First-principles data

| formula | space group | system | method | remark | result | measured |
|---|---|---|---|---|---|---|
| Rb2YScSe2S2 | P2/m | - | SCAN | doubtful: it includes the strain energy of another functional's geometry | mixing enthalpy with respect to P2/m Rb₂YScSe₄ and P2/m Rb₂YScS₄ 5.164 meV atom⁻¹ | - |
| ordered Mg₀.₅Zn₀.₅SnAs₂ | Pc, No. 7 | - | DFT-HSE06 | without LO-TO splitting | top zone-centre optical mode 296 1/cm | - |
| cadmium nitride (CdN₆) | C2, No. 5 | pressure: 10 GPa | DFT-PBEsol | without LO-TO splitting | top zone-centre optical mode 2205 1/cm | - |
| strontium iodide | P6̄2m, No. 189 | - | r2SCAN+D3(BJ)-ATM | - | volume 37.8 Å³/atom | SrI2 (Pbca): volume 41.45 Å³/atom (diffraction) |